- CoNiSi4 (No. 123), -4.5% biaxial strain in the (001) plane: DFT-PBE density of states within about 0.2 eV of the Fermi level 0.179 states/eV per atom, energy relative to the unstrained cell 32.66 meV/atom, mean in-plane stress, positive in tension -9.309 GPa
- beta-mercury(II) sulfide, on the lattice of CdS: DFT-PBEsol shear modulus (Hill average) 14.00 GPa, Young's modulus (Hill average) 39.35 GPa, elastic constant C11 78.56 GPa, elastic constant C12 64.65 GPa, elastic constant C44 22.30 GPa, Poisson's ratio (Hill average) 0.405; vs experiment: unstrained HgS (cubic, F-43m): C11 = 81.3 GPa, C44 = 26.4 GPa; unstrained HgS (β, F-43m): C12 = 62.2 GPa (300 K)
- MoWB8 (C2/m), +2.4% uniaxial strain along [001]: rev-vdW-DF2 density of states within about 0.2 eV of the Fermi level 0.103 states/eV per atom
- HfSnO4 (No. 65), +1.6% biaxial strain in the (100) plane: DFT-PBE (remark: without LO-TO splitting) highest zone-center phonon 715 cm⁻¹
- Ge3HfO8 (No. 10): DFT-r2SCAN electron effective mass 0.31 electron masses
- Mg5Zn2O7 (No. 166), -0.75% uniaxial strain along [11-20]: CHGNet 0.3.0 (machine-learned potential) volume 9.8 Å³ per atom
- W2Mo3 (C2/m), -0.75% uniaxial strain along [100]: DFT-r2SCAN density of states within about 0.2 eV of the Fermi level 0.500 states/eV per atom, energy relative to the unstrained cell 1.096 meV/atom, uniaxial stress, positive in tension -2.935 GPa
- CdZnCl2Br2 (No. 8), +1% biaxial strain in the (100) plane: r²SCAN+D3(BJ) (remark: doubtful) hole mass (harmonic mean over directions) 1.145 m_e
- SnSi2O6 (No. 5): DFT-PBE lattice constant a 9.363 Å, lattice constant b 4.963 Å, lattice constant c 5.766 Å, density 3.358 g/cm³, mean distance to the nearest neighbour 1.669 Å, β of the conventional cell 90.73 °
- K2CaC2O6 (No. 166), -0.5% biaxial strain in the (0001) plane: DFT-PBE (remark: without LO-TO splitting) highest zone-center phonon 1389 cm⁻¹; vs experiment: unstrained K2CaC2O6 (R-3m): highest zone-centre phonon = 1401 cm⁻¹ (Raman spectroscopy)
- KPdF3 (No. 221): DFT-PBEsol bulk modulus 79 GPa
- rock-salt hafnium(III) nitride: DFT (LDA) bulk modulus 306 GPa; vs experiment: bulk modulus = 306 GPa (rock salt)
- β-Cu2HgI4 (I-42m), +2.4% biaxial strain in the (100) plane, other dimensions held: DFT (LDA) electron effective mass 0.17 electron masses
- SnPtSSe3, free-standing 2D crystal: DFT-PBE (remark: doubtful) ionization energy 5.46 eV
- Cs2YAsSe (P-6m2): DFT (LDA) volume 39.4 Å³ per atom
- BaNi2PAs (No. 99), spins alternating (110) planes: DFT-PBE magnetic moment 0.00 μB per atom
- InGaO3 (R-3), +3.38% shear strain between [1-100] and [11-20]: DFT-PBE electron effective mass 0.17 electron masses
- Cs2AgBiBr6 (P4/mmm), +4.5% uniaxial strain along [100]: DFT-PBEsol volume 36.9 Å³ per atom
- Cd6HgSeTe6 (No. 8): PET-OMAD-S (machine-learned potential) volume 33.4 Å³ per atom
- 3R-CuRhO2, +3% biaxial strain in the (0001) plane, other dimensions held: SevenNet-0 (machine-learned potential) (remark: without LO-TO splitting) highest zone-center phonon 539 cm⁻¹
- GaScO3 (No. 148), -1.5% uniaxial strain along [11-20]: DFT-PBEsol volume 10.6 Å³ per atom
- ordered WSe1.25Te0.75 (No. 156), -2.4% biaxial strain in the (0001) plane: PET-OMAD-S+D3(BJ) (machine-learned potential) volume 19.6 Å³ per atom
- ZrTaNb2N4 (P3m1), +2.4% biaxial strain in the (0001) plane: DFT-r2SCAN lattice constant a 3.081 Å, lattice constant c 11.05 Å, density 9.399 g/cm³, mean distance to the nearest neighbour 2.233 Å, shortest distance from N to its first shell of neighbours 2.206 Å, longest distance from N to its first shell of neighbours 2.303 Å
- HfZrTiN3 (No. 156): SCAN density of states within about 0.2 eV of the Fermi level 0.332 states/eV per atom
- Pt2Ni2GeSi3 (No. 6), -1% uniaxial strain along [100]: DFT-PBEsol lattice constant a 5.340 Å, lattice constant b 3.481 Å, lattice constant c 5.843 Å, density 10.16 g/cm³, mean distance to the nearest neighbour 2.342 Å, shortest distance from Pt to its first shell of neighbours 2.372 Å
- ordered Ge0.25Si0.75O2 (No. 12), +2% biaxial strain in the (100) plane: DFT-r2SCAN (remark: without LO-TO splitting) highest zone-center phonon 905 cm⁻¹
- Ge3SnS2Te2 (No. 123), at 1 GPa: DFT-r2SCAN volume 24.5 Å³ per atom
- ordered Na0.75Li0.25Br (No. 215): PBE0@PBE calculated smallest direct gap 6.132 eV
- ZrMoN2 (P-6m2): DFT-r2SCAN density of states within about 0.2 eV of the Fermi level 0.401 states/eV per atom, mean Fermi velocity 4.433 10⁵ m/s
- ordered Mg0.5Zn0.5O (No. 115), +0.5% biaxial strain in the (001) plane: DFT (LDA) energy relative to the unstrained cell 0.166 meV/atom, mean in-plane stress, positive in tension 0.444 GPa
- ordered Si0.5Sn0.5 (No. 156), -1% biaxial strain in the (0001) plane: DFT-PBEsol energy relative to the unstrained cell 2.729 meV/atom, mean in-plane stress, positive in tension -1.518 GPa
- Ti7Nb2 (No. 187), +1.6% uniaxial strain along [0001]: DFT-PBE volume 17.5 Å³ per atom